Crystal	Space group	System	Method	Remark	Result	measured
ordered Na2AuP0.5Sb0.5	Amm2	-	DFT-LDA	-	formation enthalpy -0.44 eV atom⁻¹	-
TaNb2Au6Ga3 intermetallic	Cmmm	-	HSEsol	-	theoretical VBM–CBM gap 0.00 eV	-
cesium iridium sulfide (CsIrS2)	P6_3/mmc	-	r²SCAN	-	atomic volume 22.5 Å³ per atom	-
CuSnBi intermetallic	F-43m	at 3 GPa	DFT-LDA	without LO-TO splitting	highest Γ-point phonon frequency 124 cm⁻¹	-
modified-fluorite ruthenia	-	-	GGA-PBEsol	-	atomic volume 9.3 Å³ per atom	RuO2 (P42/mnm): volume = 10.46 Å³/atom (diffraction)
Hf3PtS3Se5	P3m1	-	r²SCAN	doubtful: it includes the strain energy of another functional's geometry	formation enthalpy -1.34 eV atom⁻¹	-
ordered Cs0.25Rb0.5K0.25H	P4/mmm	-	DFT-LDA	-	atomic volume 24.8 Å³ per atom	-
LiBeBi intermetallic	P6_3mc	-	r²SCAN	-	D_calc 6.748 g/cm^3; avg. NN distance rNN 2.625 Å; a-axis lattice constant 4.280 Å; lattice constant c 6.979 Å; average distance from the Be site to its 10 nearest neighbors 2.899 Å	-